First-principles data

Crystal & Symmetry & Case & Method & Remark & Result & experiment \\
\hline
Sc$_{2}$SbS$_{5}$ & No. 44 & - & r2SCAN+rVV10 & - & formation energy from the elements -1.44 eV per atom & - \\
NiAu$_{2}$ZrO$_{4}$ & No. 6 & - & r2SCAN+U & - & energy above the lowest-energy combination of other phases 74 meV/atom & - \\
LaRhB & No. 12 & - & DFT-r2SCAN & - & D$_{calc}$ 7.45 g cm⁻³; cohesive energy (E$_{coh}$) 5.56 eV per atom; DOS(E$_{F}$) 0.506 per eV per atom & - \\
Sn$_{3}$VO$_{5}$ & No. 59 & - & DFT-r2SCAN & - & volume per atom 15.3 Å³ per atom & - \\
Mn$_{2}$FeN$_{2}$(110) slab & No. 139 & - & DFT-r2SCAN & - & workfunction 3.56 eV & - \\
Hf3Fe2CuSn3 & P-62m & - & DFT-PBEsol & - & D$_{calc}$ 11.39 g cm⁻³; energy above the lowest-energy combination of other phases 49 meV/atom; DOS(E$_{F}$) 0.45 per eV per atom & - \\
AsTeO$_{4}$Br & No. 139 & - & r2SCAN+rVV10 & - & D$_{calc}$ 4.08 g cm⁻³; energy above the lowest-energy combination of other phases 71 meV/atom; cohesive energy (E$_{coh}$) 3.64 eV per atom & - \\
Mg$_{3}$Ga$_{2}$O$_{4}$ & No. 164 & - & DFT-r2SCAN & - & volume per atom 11.1 Å³ per atom & - \\
MgMo$_{2}$Se$_{7}$ & No. 1 & - & r2SCAN+rVV10 & - & formation energy from the elements -0.70 eV per atom & - \\
Mn$_{2}$AlGe$_{2}$ & No. 65 & - & DFT-r2SCAN & - & volume per atom 16.9 Å³ per atom & - \\
CdMnGeO$_{4}$ & No. 62 & - & r2SCAN+U+rVV10 & - & energy gain of the FM state over the most stable alternative spin configuration -9 meV per magnetic atom & - \\
TmScCr4Si4 & P4/mmm & - & DFT-r2SCAN & 4f moments left out & magnetic moment 0.00 Bohr magnetons per atom & - \\
MgGeO$_{3}$ (magnesium metagermanate) & No. 12 & - & DFT-r2SCAN & - & shear modulus 95 GPa; elastic modulus (E) 237 GPa & - \\
ScReMn$_{2}$Fe$_{6}$Ge$_{2}$ & No. 156 & - & rVV10 & - & D$_{calc}$ 8.66 g cm⁻³; energy above the lowest-energy combination of other phases 116 meV/atom; DOS(E$_{F}$) 0.73 per eV per atom & - \\
V$_{2}$O$_{5}$ (vanadia) & No. 189 & - & GW (G₀W₀@r2SCAN) & - & computed band-gap energy 1.06 eV & V2O5 (Pmmn): optical gap 2.31 eV (powder, diffuse reflectance) \\
CrCoNiCuH$_{4}$(112) slab & No. 119 & - & DFT-r2SCAN & - & surface energy σ 0.78 J/m^2 & - \\
VWSi2 & Pmn21 & - & DFT-PBEsol & - & D$_{calc}$ 9.05 g cm⁻³; DOS(E$_{F}$) 0.29 per eV per atom & - \\
AgCu$_{2}$SbO$_{4}$ & No. 15 & - & r2SCAN+rVV10 & - & formation energy from the elements -0.86 eV per atom & - \\
Mn2CuIn & F-43m & - & DFT-r2SCAN & - & formation energy from the elements -0.03 eV per atom & - \\
FePdAl2 & P4/mmm & - & DFT-r2SCAN & - & formation energy from the elements -0.58 eV per atom & - \\
C2SO4F4 & P21/c & (011) surface & r2SCAN+rVV10 & - & surface energy σ 0.13 J/m^2 & - \\
delta-tungsten carbide & - & - & DFT-r2SCAN & - & D$_{calc}$ 15.61 g cm⁻³; cohesive energy (E$_{coh}$) 7.97 eV per atom; DOS(E$_{F}$) 0.136 per eV per atom & density 15.8 g/cm³ (hexagonal, X-ray density), cohesive energy 8.31 eV per atom (hexagonal, atomization energy from thermochemical data at 298 K) \\
Co$_{3}$ZnGa$_{3}$ & No. 26 & - & DFT-r2SCAN & - & volume per atom 12.8 Å³ per atom & - \\
TaCuSi & No. 62 & - & DFT-r2SCAN & - & magnetic moment 0.00 Bohr magnetons per atom & - \\